DFT (PBEsol) predicts that Ca<sub>2</sub>TiO<sub>4</sub> (P4<sub>1</sub>22) (uniaxial [001] strain of +1.5%) has a mean electron mass of 1.33 electron masses. optB86b-vdW predicts that VW<sub>3</sub>S<sub>7</sub>Te (P3m1) has a density of states within about 0.4 eV of the Fermi level of 0.188 states/eV per atom, a spin polarisation near the Fermi level of -22.48 % and a largest spin moment on one atom of 0.746 μB. hybrid DFT (HSE06) predicts that Fe2Al2Si (P-3m1) has a computed band gap of 0.0 eV. DFT (r2SCAN) predicts that Zr3Co2In3 (P-62m) has an energy of formation of -0.4 eV per atom. HISS predicts that Co4Pt6Ni2CuAu3 (P1) has a density of states within about 0.4 eV of the Fermi level of 0.264 states/eV per atom, a spin polarisation near the Fermi level of -13.80 % and a largest spin moment on one atom of 2.335 μB. BEEF-vdW predicts that Pd<sub>3</sub>Cu<sub>2</sub>In<sub>2</sub> (C2/m) has an energy of formation of -0.3 eV per atom. hybrid DFT (HSE06) gives Ag2LiSbS4 (I-42m) a volume of 24 Å³ per atom. DFT (LDA) gives chalcopyrite LiGaTe2 (I-42d) a volume of 28 Å³ per atom. DFT (PBEsol) gives Cu<sub>2</sub>LaYS<sub>4</sub> (I-4m2) a computed band gap of 0.3 eV. rev-vdW-DF2 gives FeCoSi (P63/mmc) a density of states within about 0.2 eV of the Fermi level of 1.059 states/eV per atom, a spin polarisation near the Fermi level of -46.33 % and a largest spin moment on one atom of 1.912 μB. LC-ωPBE predicts that Ba<sub>3</sub>NiNb<sub>2</sub>O<sub>9</sub> (P-3m1) (uniaxial [11-20] strain of -2.25%) has a net moment of 0.1 μB per atom. In the lab, unstrained Ba3NiNb2O9 (P-3m1) shows a saturation moment per atom of 0.1467 μB (polycrystal, in a saturating field, 1.4 K, high-field DC magnetization). hybrid DFT (HSE06) gives SrNi<sub>2</sub>Pb<sub>2</sub> (I4/mmm) an energy of formation of -0.2 eV per atom. DFT (PBEsol) predicts that rock-salt ScSe (Fm-3m) (-1.5% biaxial strain in the (111) plane) has a density of states within about 0.2 eV of the Fermi level of 0.578 states/eV per atom, a mean Fermi velocity of 6.690 10⁵ m/s, an energy relative to the unstrained cell of 3.131 meV/atom and a mean in-plane stress, positive in tension of -1.609 GPa. SCAN+rVV10 gives YAlCu2O2Se2 (P4mm) (remark: doubtful: it includes the strain energy of another functional's geometry) an energy of formation of -1.7 eV per atom. PBEsol+DMFT gives MnTe<sub>2</sub> (P6<sub>3</sub>mc) a largest lasting moment of a d shell in the paramagnet of 3.273 μB and a largest instantaneous moment of a d shell of 3.476 μB. mBJ predicts that Mg<sub>3</sub>BN<sub>3</sub> (P4/mmm) (under biaxial strain of +2% in the (001) plane, other dimensions fixed) has an onset of strong absorption (10 per μm) of 4.441 eV, a reflectance at 589 nm of 11.67 %, a refractive index at 589 nm of 2.037, an extinction coefficient at 589 nm of 0.032, a refractive index at 193 nm of 2.335 and an extinction coefficient at 193 nm of 0.569.